DFT results

3R-MoS2 (space group R3m), +1% uniaxial strain along [1-100] by GFN1-xTB (tight binding) (remark: doubtful: it relaxed to a cell whose proportions differ from the given one's by over 8%; without LO-TO splitting) => highest optical phonon frequency at Γ 401 cm-1; vs experiment: unstrained MoS2 (P63/mmc): highest zone-centre phonon 470 cm⁻¹ (300 K, infrared reflectivity)
Co4CuAgAl2 (space group Cmmm), +3% biaxial strain in the (001) plane by PBEsol => density of states N(E) averaged over approximately E_F ± 0.2 eV 1.260 states/eV per atom, spin polarization near the Fermi level -74.65 %, maximum spin magnetic moment on a single atom 1.159 μB, strain energy E_s 14.63 meV atom⁻¹, average in-plane normal stress (+ tensile, − compressive) 6.430 GPa
ordered Mg0.6Zn0.2Cd0.2 (space group Imm2, #44), pressurized to 1.5 GPa by r2SCAN (remark: without LO-TO splitting) => highest optical phonon frequency at Γ 292 cm-1
NiSn (space group P21/m), on the lattice of CuSn by r2SCAN => theoretical VBM–CBM gap 0.00 eV
WIn6O12 (space group R-3, #148) by PBEsol => wavenumber of the lowest-lying optical phonon at the Brillouin zone centre (negative if imaginary) 87.79 cm-1
ZnBeSe2 (space group P-4m2, #115) by r2SCAN => theoretical minimum direct energy gap 3.019 eV
PbPdPt (space group C2/m, #12) by r2SCAN => V/N 18.4 Å3/atom
TaLa2NaO6 (space group P21/c, #14), (010) biaxial strain, ε = -2.4% by SG4 => V/N 13.4 Å3/atom
Al2Zn2Ca (space group P4/mmm, #123) by MACE-MPA-0 (machine-learned potential) => compression modulus 58 GPa
NbS2 (space group R-3m, #166), pressurized to 1.5 GPa by r²SCAN+rVV10 => density of states N(E) averaged over approximately E_F ± 0.2 eV 0.600 states/eV per atom, average Fermi velocity 4.470 10⁵ m/s
Al3Ca2 (space group Fdd2, #43) by PBEsol => V/N 23.8 Å3/atom
AgLiY2Sr2Se6 (space group Amm2, #38) by r2SCAN (remark: without LO-TO splitting) => highest optical phonon frequency at Γ 405 cm-1
CaCdSi (space group P63/mmc) by LDA => elastic constant C33 43.39 GPa, elastic constant C44 40.94 GPa, ν_H 0.230, polycrystalline longitudinal sound velocity 4.678 km/s, polycrystalline shear wave velocity 2.772 km/s, θ_D from elastic constants 326.9 K
NaNO3 (space group R32, #155) by HSE06 => lattice parameter along the a axis 5.059 Å, cell parameter along the c axis 8.840 Å, ρ 2.161 g/cm³, ⟨d_NN⟩ 1.486 Å; vs experiment: NaNO3 (R-3c): density 2.25 g/cm³ (298 K)
SnSi4C3Ge2 (space group Cm, #8) by HSE12 (remark: doubtful) => theoretical VBM–CBM gap 0.23 eV
ScHfCu2 (space group I4/mmm) by r2SCAN => density of states N(E) averaged over approximately E_F ± 0.2 eV 0.897 states/eV per atom, average Fermi velocity 3.254 10⁵ m/s, isotropically averaged Drude plasma energy 4.537 eV, bare in-plane plasma frequency ω_p,ab 4.531 eV, ħω_p,c 4.549 eV, direction-averaged ρλ 10.33 10⁻¹⁶ Ω m²
Al3GaPAsSb2 (space group Amm2) by SevenNet-0 (machine-learned potential) => Hill shear modulus 20.63 GPa, aggregate Young's modulus Y (VRH) 55.03 GPa, highest Gamma-point phonon wavenumber of the calculated cell 352.2 cm-1, ΔH_mix relative to Ga4PAsSb2 (Amm2) and Al4PAsSb2 (Amm2) -2.038 meV atom⁻¹, ν_H 0.334, empirically estimated Vickers hardness 3.115 GPa
BaMg3Se4 (space group Pm-3m) by HSE06 => theoretical VBM–CBM gap 1.48 eV
AgKCsAs (space group Ama2, #40) by r²SCAN+SOC => ΔH_mix relative to Cs2AgAs (Cmcm) and K2AgAs (Cmcm) 25.63 meV atom⁻¹
ordered Sn0.25Ge0.25Si0.5O2 (space group C2/m, #12) by PBEsol => static dielectric constant ε_0 13.5
ordered RbBr0.5I0.5 (space group R-3m, #166) by PBEsol => V/N 44.2 Å3/atom
AlCo3Mn2 (space group Cmmm, #65), +2.25% biaxial (100) strain at constant perpendicular cell length by r²SCAN+rVV10 => net magnetic moment μ 1.35 μB per atom
Ni2PtZnN (space group P4/mmm, #123) by r2SCAN => formation energy -0.07 eV per atom
AgNiSc2 (space group P4/mmm, #123) by PBEsol => density of states N(E) averaged over approximately E_F ± 0.2 eV 0.774 states/eV per atom, average Fermi velocity 4.401 10⁵ m/s, Hill shear modulus 37.17 GPa, aggregate Young's modulus Y (VRH) 99.42 GPa, elastic constant C11 155.1 GPa, elastic constant C12 67.52 GPa